Simulation summary

r²SCAN+D3(BJ) predicts that tetragonal ordered Ga0.5Al0.5As (space group P-4m2, No. 115) (biaxially strained by -4.5% in the (001) plane, cell otherwise fixed) has an elastic strain energy of 56.56 meV atom⁻¹ and a half-trace of the in-plane stress tensor (compression negative) of -9.799 GPa. GGA-PBE gives NaGeNO (space group Pca21) (+3% shear strain between [001] and [010]) an average electron effective mass of 0.33 m_e. PW91 gives tetragonal In1 Li1 O1 (space group P4/mmm, No. 123) a volume of 14 A^3/atom. GGA-PBE predicts that rhombohedral ordered Si0.5Sn0.5 (space group R-3m, No. 166) has a density of states N(E) averaged over approximately EF ± 0.2 eV of 0.225 states/eV per atom. SevenNet-l3i5 (machine-learned potential) gives zinc-blende gallium(III) antimonide (space group F-43m, No. 216) (biaxial ε∥ = -2%, (001) plane) an elastic strain energy of 3.396 meV atom⁻¹ and a half-trace of the in-plane stress tensor (compression negative) of -0.949 GPa. rVV10 gives orthorhombic Al1 B2 N3 (space group Fmm2, No. 42) (under an applied pressure of 2 GPa) (remark: without LO-TO splitting) a maximum zone-center phonon frequency (no LO-TO splitting) of 1185 cm⁻¹. DFT-LDA predicts that monoclinic ordered Cd0.75Zn0.25Te (space group Cm, No. 8) (biaxial ε∥ = +1.5%, (001) plane) has an average electron effective mass of 0.06 m_e. PBE+D3 predicts that monoclinic ordered Mg0.5Zn0.5O (space group C2/m, No. 12) (-3.6% uniaxial deformation along [100], cell otherwise fixed) has an average electron effective mass of 0.29 m_e. GGA-PBEsol predicts that tetragonal CsSi (cesium monosilicide) (space group I41/acd, No. 142) (biaxial ε∥ = +0.75%, (100) plane) has a volume of 36 A^3/atom. In experiments on unstrained CsSi (P-43n), the volume is 38.53 Å³/atom (293 K, diffraction). PET-OMat-S (machine-learned potential) predicts that diamond cubic elemental tin has a volume of 37 A^3/atom. Measurements on it find a volume of 34.19 Å³/atom (diffraction). GGA-PBEsol gives monoclinic Cd2 S3 Se3 Sn4 (space group P2/m, No. 10) (biaxial ε∥ = +3%, (100) plane) an elastic strain energy of 10.94 meV atom⁻¹ and a half-trace of the in-plane stress tensor (compression negative) of 2.448 GPa. PBE+U predicts that monoclinic Al1 Li4 Mn3 O8 (space group C2, No. 5) has a lattice parameter a of 10.61 angstrom, a cell parameter along the b axis of 5.786 angstrom, a unit cell dimension c of 5.236 angstrom and a conventional-cell β of 113.0 °. PBE+D3(BJ) gives 2H-tungsten(IV) selenide (-1.5% [0001] uniaxial strain) a wavenumber of the lowest-lying optical phonon at the Brillouin zone centre (negative if imaginary) of 29.43 cm⁻¹, a mean high-frequency relative permittivity of 13.46 and an isotropically averaged refractive index n(λ → ∞) of 3.668. When unstrained WSe2 (P63/mmc) is measured, the refractive index is 4.5. r²SCAN gives monoclinic Ge1 Ni3 Si3 Zr1 (space group Pm, No. 6) a density of states N(E) averaged over approximately EF ± 0.2 eV of 0.363 states/eV per atom. GGA-PBE gives trigonal ordered HgS0.5Te0.5 (space group P3m1, No. 156) a ΔEf of -0.2 eV per atom. GGA-PBE gives Sn3C (space group P3m1) a Fermi-level density of states of 0.561 states/eV per atom. MACE-MPA-0 (machine-learned potential) gives monoclinic Al1 B2 Ga1 N4 (space group Cm, No. 8) a ΔEf of -0.8 eV per atom. r²SCAN gives NaCl-type strontium monosulfide a lattice parameter a of 6.048 angstrom, a ρ_calc of 3.593 g cm⁻³ and a mean NN distance of 3.024 angstrom. Measurements on it find a = 6.02 Å (298 K) and a density of 3.7 g/cm³ (cubic, 288 K). GGA-PBE gives cubic cobalt diselenide (space group Pa-3, No. 205) (-1% [111] uniaxial strain) a density of states N(E) averaged over approximately EF ± 0.4 eV of 0.717 states/eV per atom, an elastic strain energy of 0.761 meV atom⁻¹ and an axial stress under uniaxial loading (tensile positive) of -1.512 GPa. PBE+D3(BJ) predicts that orthorhombic ordered WS1.5Te0.5 (space group Imm2, No. 44) has an average electron effective mass of 0.44 m_e. GGA-PBE gives L12 Fe3Ga (biaxial ε∥ = -0.75%, (001) plane) a net spin moment of 1.7 μB/atom. HSE gives orthorhombic O6 Sn1 Sr2 Ti1 (space group Pmm2, No. 25) a calculated smallest valence-to-conduction band gap at the same k-point of 4.419 eV. GGA-PBE gives trigonal Ba1 Bi2 Mg2 (space group P-3m1, No. 164) a volume of 35 A^3/atom. As measured, Ba1 Bi2 Mg2 (P-3m1) has a volume of 33.63 Å³/atom (diffraction). r²SCAN+rVV10 gives monoclinic Pb7 S5 Te2 (space group C2/m, No. 12) a directionally averaged hole effective mass (harmonic mean) of 0.160 m_e. HSE gives cubic Ni4 O8 Si1 Ti1 (space group F-43m, No. 216) a maximum spin magnetic moment on a single atom of 1.691 μB. GGA-PBE gives monoclinic ordered Hf0.25Zr0.75Si (space group Pm, No. 6) a mean bond length between the Zr site and its 7 nearest neighbours of 2.785 angstrom. DFT-LDA gives monoclinic Co2 Ni1 S2 Sn2 (space group C2/m, No. 12) (biaxial ε∥ = -2.25%, (001) plane) a net spin moment of 0.0 μB/atom. GGA-PBE predicts that trigonal Ni1 Se1 Te1 (space group P3m1, No. 156) (+1% [0001] uniaxial strain) has a density of states N(E) averaged over approximately EF ± 0.2 eV of 0.522 states/eV per atom, an average electron speed at the Fermi level of 4.983 10⁵ m/s, an elastic strain energy of 0.393 meV atom⁻¹ and an axial stress under uniaxial loading (tensile positive) of 0.582 GPa. MS2 predicts that monoclinic Ge11 Sn1 (space group Cm, No. 8) has a calculated Eg of 0.0 eV. GGA-PBEsol gives orthorhombic GaVO4 (gallium orthovanadate) (space group Cmmm, No. 65) (under an applied pressure of 15 GPa) a calculated smallest valence-to-conduction band gap at the same k-point of 0.405 eV. DFT-LDA gives a sheet of MoSSe (+3% biaxial strain in its plane) (remark: doubtful) an ionization energy of 5.6 eV. GGA-PBE predicts that monoclinic ordered Mg0.8Zn0.2S (space group C2/m, No. 12) has a volume of 18 A^3/atom.